Formula, Symmetry, Functional, Atomic volume [Å³ per atom], expt.
orthorhombic Nb-Pt compound NbPt2, "Immm, No. 71", PET-OMat-S (machine-learned potential), 16, volume 15.60 Å³/atom (diffraction)
monoclinic MgZnSi2P4, "Cm, No. 8", PET-OMAD-S+D3(BJ) (machine-learned potential), 19, -